Simulation summary

DFT-LDA run on perovskite-type SrTiO3 co-doped on the Sr sublattice with 1 Bi and 1 Na per 4 formula units, most stable configuration found, fully relaxed, Pm symmetry, pseudocubic a ≤ b ≤ c, clamped single-domain values at 0 K (remark: the same calculation in r2SCAN+rVV10 missed its lab check; the cell is polar, so this may be a frozen ferroelectric's response; omits the quantum motion that keeps real SrTiO3 non-polar) finished: isotropic average of the static dielectric tensor = 91.7, ε_s along a = 95.1, static ε_r along b = 125, static ε_r along c = 55.0
DFT (r2SCAN) run on non-crystalline In–Ga–Zn oxide with [In]:[Ga]:[Zn] = 1:3:2, O atom (bonded to 2 Ga and 1 Zn; 2.64 Å from the defect) at an O vacancy holding one H (charge -1; as H on metal; the missing O was bonded to 3 Ga; nearest metals Ga at 1.4 Å, In at 2.1 Å, Zn at 2.4 Å, Ga at 3.3 Å and Ga at 3.4 Å) (remark: not checked against measurements; a learned potential made the glass; metals trap two of the electrons, and in HSE06 such forms are almost never as stable as charge +1; without the cell's charged background, about 0.2 eV higher per unit of positive charge; with the core hole its sign may differ) finished: initial-state O 1s binding energy relative to the average for oxygen in the defect-free film = -0.25 eV, O 1s binding energy shift without final-state effects, relative to the same atom in the absence of the defect = -0.44 eV
PBE0-D3(BJ)//ωB97X-D3(BJ) run on the reactant complex of the gas-phase reaction HfCpCl3 + Si(NH2)(OSiH3)3 → Hf(NH2)Cl3 + Si(OSiH3)3(cyclo[CHCHCHCHCH]), singlet; second reactant: a molecular model of an amino group on oxide; surface modeled: silicon oxynitride (remark: not checked against measurements) finished: ΔH_298 with respect to the isolated reactants = -57.2 kJ/mol
r2SCAN-D4//ωB97X-D3(BJ) run on Cl atom loss from gaseous AlCl2(NC4H8) to form AlCl(NC4H8), ligand: pyrrolidino (remark: not checked against measurements) finished: bond dissociation energy at 0 K = 5.01 eV
LDA on rescaled PBEsol geometries run on Mo (210) surface (space group Im-3m, #229), off-cut from (110), not reconstructed (remark: not checked against measurements) finished: surface energy γ = 3.58 J/m2; vs experiment: Mo (Im-3m): mean surface energy = 3 J/m²
HSE06 ΔSCF on r2SCAN+rVV10 geometries run on amorphous SiO2 surface with OH at an areal density of 4.1 nm⁻², C atom (in a molecule with no bond to the surface; bonded to N and 2 C; C-N 1.36 Å, C-C 1.39 to 1.41 Å) of intact adsorbed benzotriazole, at a coverage of 0.69/nm² (remark: not checked against measurements; one small patch, and a learned potential made the glass; the surface is metastable, as it has a lower form) finished: core-level C 1s binding-energy shift (relative to C bonded to N and 2 C in gaseous benzotriazole, 1.36, 1.39 and 1.41 Å from its heavy neighbours) = -0.25 eV
r2SCAN+rVV10//rev-vdW-DF2 run on the reaction Sc(cyclo[CCHCHCHCH])* → Sc* + cyclo[CCHCHCHCH]* on Al/Sc-terminated Al3Sc(111) (remark: the same calculation in rev-vdW-DF2 missed its lab check; the saddle has no imaginary mode on a rigid slab; the program warned about an electronic state; a much lower path may exist; DFT didn't follow the whole path) finished: activation barrier relative to the adsorbed reactant = 2.02 eV
r2SCAN ΔSCF run on InGaZnO4 (space group P2/m, #10), Mg_Zn–O_i center, Ga and Zn ordered in rows, charge +2, atom: In with 6 O at 2.06 to 2.37 Å, 2.3 Å from the defect (remark: such values missed their lab check, which had only other elements) finished: indium 3d core-electron binding energy minus its value at the same site in the defect-free lattice = 0.90 eV, In 3d core-level binding energy shift relative to the average over In sites in the perfect crystal = 0.88 eV, initial-state component of the indium 3d XPS chemical shift, referenced to the same crystallographic site in the defect-free host = 0.95 eV, core-hole screening component of the indium 3d XPS chemical shift vs. the same crystallographic site in the defect-free crystal = -0.05 eV
DD-PBE0 on HSE06 geometries run on Si-I, Al_Si–S_Si center, charge 0, spin 1/2, about Cs symmetry, nucleus: Si with 4 Si at 2.35 to 2.36 Å, 3.65 Å from the atom with the most spin, mean of 2 alike finished: atomic spin population (Voronoi partitioning) = 0.026 electrons
LAK with a full core hole on r2SCAN geometries run on amorphous In-Ga-Zn oxide (In:Ga:Zn = 5:1:3), O atom (of a hydroxyl; neighbours In at 2.18 Å (which has 6 O), In at 2.20 Å (5 O), Zn at 2.33 Å (5 O); H at 0.983 Å; 0.98 Å from the defect) at interstitial H (charge +1; as a hydroxyl; nearest metals In at 2.5 Å, In at 2.7 Å, Zn at 2.8 Å, In at 2.9 Å and In at 3.0 Å), 1 eV broadening, energy scale calibrated to ZnO's measured peak (remark: not checked against measurements; a learned potential made the glass) finished: oxygen K-edge photoabsorption cross section at peak 1 of 2 = 1.13 Mb, O K-edge XANES peak height (absolute cross section, 2nd of 2 peaks) = 0.90 Mb
r2SCAN+rVV10 run on hydroxylated m-HfO2(-111) with terminal and bridging OH coverages of 2.3 and 2.3 nm⁻², C atom (bonded to 3 H and C) of intact adsorbed Si(nPr)Cl3, at a coverage of 0.76/nm² (remark: at best metastable, as a reacted form is lower) finished: d_C-H = 1.09 angstrom, r(C-C) = 1.52 angstrom, height h above the top non-H atom of the adsorbate-free slab = 4.4 angstrom
CCSD(T)//ωB97X-D3(BJ) run on gas-phase formation of ScBr2Cl and HBr from ScBr3 and HCl by protonolysis (remark: the same calculation in ωB97M-V missed its lab check on transition metals' reaction enthalpies) finished: enthalpy change of the reaction at 298 K = 2.6 kJ/mol
r2SCAN+rVV10 run on 2,2,6,6-tetramethyl-3,5-heptanedione (enol) adsorbed on bare Cu(111), molecularly adsorbed at 0.67 per nm² finished: length of the shortest adsorbate-to-surface O-Cu bond = 2.34 angstrom, largest-magnitude change in C-O bond length on adsorption (signed) = 0.017 angstrom, largest Δd(C-C) on adsorption = -0.011 angstrom, largest-magnitude change in O-H bond length on adsorption (signed) = -0.010 angstrom
DFT (r2SCAN) run on IrAl (space group Pm-3m, #221), Al_i, Al-Al split interstitial at an Al site, axis close to ⟨01-1⟩ finished: ΔV_rel, 108-site supercell = 26.8 Å³
LAK on r2SCAN geometries run on non-crystalline In–Ga–Zn oxide with [In]:[Ga]:[Zn] = 4:1:1, O atom (bonded to 2 In and 2 Zn at 1.89 to 2.15 Å), defect-free, melt-quenched sample 3 (remark: such values missed their lab check; a learned potential made the glass) finished: ¹⁷O QCC (C_Q) = 2.62 MHz
r2SCAN with HSE06 band edges run on wurtzite AlN (space group P63mc, #186), Mo_i (remark: a lower state may be missing; an unsure finite-size correction) finished: zero-phonon line energy E_ZPL for capture of a hole by the defect with charge +1 = 2.81 eV, Franck–Condon relaxation energy on hole trapping by the +1 charge state = 0.98 eV, average phonon energy ⟨ħω⟩ for hole trapping at a defect of charge +1 = 65 meV, ΔE_b (classical, nonradiative hole capture, q = +1) = 0.86 eV, spectral width of the emission at T = 300 K (h⁺ capture, initial q = +1) = 0.64 eV
HSE06 (partly with r2SCAN force constants) + T-matrix and Boltzmann transport run on 4H-SiC, B_C, 4H polytype, quasicubic carbon site, -1 charge state, defect density 1 × 10²⁰ cm⁻³, without phonon-electron scattering, orientational average (remark: the same calculation in r2SCAN missed its lab check on dopants that give free carriers; the defect's scattering is probably a little low; the change in the bonds probably reaches beyond the atoms calculated) finished: phonon thermal conductivity at 200 K = 892 W/mK, phonon thermal conductivity at 400 K = 279 W/mK, phonon thermal conductivity at 600 K = 164 W/mK
optB88-vdW//rev-vdW-DF2 run on SiCl2OC(CH3)(CHC(CH3)(O)) adsorbed on Si-terminated MnP-type RhSi(011) (axes b < a < c) (remark: the same calculation in rev-vdW-DF2 missed its lab check; some starts fell apart, so it may be short-lived) finished: ΔE_f (references: CH4(g), H2O(g), SiH4(g), HCl(g), H2(g)) = 0.14 eV
DFT (PBEsol) run on diffusion of the interstitial O in bulk C11b WSi2 (remark: not checked against measurements) finished: migration activation energy = 0.96 eV
TASK on r2SCAN geometries run on P6₃mc phase of GaN with 2.08% of its nitrogen atoms replaced by selenium (9.2×10²⁰ cm⁻³), neutral dopants in a periodic supercell, undoped r2SCAN lattice parameters, without SOC (remark: not checked against measurements) finished: ε_F − ε_c = 1.138 eV
r2SCAN-D4//ωB97X-D3(BJ) run on the gas-phase dissociation RhMe(CO)4 → RhMe(CO)3 + CO (remark: not checked against measurements) finished: bond dissociation energy at 0 K = 0.82 eV
ωB97M-V//r2SCAN+rVV10 run on (100) HfF4, reaction Hf* + 4 F* + 2 SiBr4(g) → Hf vacancy + HfF2Br2(g) + 2 SiFBr3(g) at a top Hf atom (originally bonded to 6 F), cell area 1.52 nm² (remark: r2SCAN+rVV10 missed its lab check on which materials etch) finished: ΔE_rxn per atom removed (overall reaction) = 2.98 eV
DFT (PBEsol) run on Nb (space group Im-3m), Au on Nb's site (remark: this method missed its lab check) finished: isotropic elastic dipole (positive for lattice expansion) = -2.0 eV
DD-r2SCAN run on wurtzite GaN (space group P63mc), interstitial F, in its lowest form at each charge (remark: not checked against measurements) finished: lowest principal value of the defect elastic dipole, q = +1, Fermi energy at the valence-band maximum (expansion positive) = 9.3 eV, intermediate principal value of the elastic dipole tensor (positive = expansive) for charge state +1, Fermi level at the VBM = 11.4 eV, P_1 in the +1 charge state for E_F = E_v (elastic dipole principal values ordered P_1 ≥ P_2 ≥ P_3, positive for dilatation of the crystal) = 23.0 eV
r2SCAN+rVV10 run on single W atom adsorbed on the Ru(0001) surface at a biaxial tensile strain of 3% finished: d(ad–Ru), shortest, most stable site = 2.34 angstrom, vertical adatom height in the most favourable adsorption site, referenced to the clean surface's outermost atom = 1.63 angstrom, Bader charge in the most favourable adsorption site = 0.50 e, absolute Hirshfeld spin moment of the adatom at its most stable site = 0.01 μ_B, E_hcp − E_fcc = -0.458 eV
rev-vdW-DF2 on r2SCAN+rVV10 geometries run on one Bi atom on free-standing pristine monolayer 1H-MoTe2 (remark: the same calculation in r2SCAN+rVV10 missed its lab check) finished: maximum binding energy over all sites, relative to the free atom (positive = bound) = 0.46 eV, E_TS − E_free atom for penetration through the sheet = 1.39 eV
rev-vdW-DF2 run on CH2CHC adspecies on the Si-terminated (011) surface of IrSi (cell axes b < a < c) finished: q_ads (Bader) = -0.91 e, adsorption-induced work function change at a coverage of one adsorbate per 1.57 nm² = -0.13 eV, highest harmonic vibrational frequency of the adsorbate = 3032 cm^-1
harmonic transition-state theory on optB88-vdW//rev-vdW-DF2 run on Al(CH3CH(CH2)CH3)* dissociating to Al* + CH3CH(CH2)CH3* on NiAl(110) terminated by both Al and Ni (remark: the same calculation in rev-vdW-DF2 missed its lab check on barriers; the saddle has no imaginary mode on a rigid slab) finished: log10 k_f(200 °C) in s⁻¹ = -3.4, log10 k_f(300 °C) in s⁻¹ = -0.7, log10 k_f(400 °C) in s⁻¹ = 1.2, log10 k_b (s⁻¹ per site, unit coverages) at 300 °C = 10.2
hybrid DFT (HSE06) run on a vacancy of W in free-standing monolayer 2H-WS2 (remark: a charge is only barely stable; such values missed their lab check) finished: (-/2-) level relative to the valence band maximum = 2.31 eV, (-/2-) level's depth below the conduction band minimum = 0.05 eV, (-1/-2) charge transition level relative to the vacuum level = -3.80 eV
DFT-LDA run on Pca2₁ HfO2 with Y on 12.5% and Ta on 12.5% of the cation sites, zero stress, one Hf24Y4Ta4O64 SQS supercell, best unconstrained minimum-energy path found for switching 32 f.u. (remark: not checked against measurements) finished: polarization switching barrier = 40.4 meV per formula unit
hybrid DFT (HSE06) run on hexagonal wurtzite Al0.67Sc0.33N having Mg on 6.25% of its cation sites and compensating vacancies on 2.08% of its N sites, stress-free, Al29Sc16Mg3N47 SQS supercell, one configuration finished: static dielectric constant perpendicular to c at fixed strain = 9.34, c-axis static dielectric constant, strain-clamped = 13.15
hybrid DFT (HSE06) run on ordered Hf0.5Zr0.5O2 (space group Pc, #7), Vac_Zr, ordered alloy, ground-state structure in each charge state (remark: not checked against measurements) finished: lowest principal value of the defect elastic dipole, q = -2, Fermi energy at the valence-band maximum (expansion positive) = -3.0 eV, intermediate principal value of the elastic dipole tensor (positive = expansive) for charge state -2, Fermi level at the VBM = 8.9 eV, P_1 in the -2 charge state for E_F = E_v (elastic dipole principal values ordered P_1 ≥ P_2 ≥ P_3, positive for dilatation of the crystal) = 18.8 eV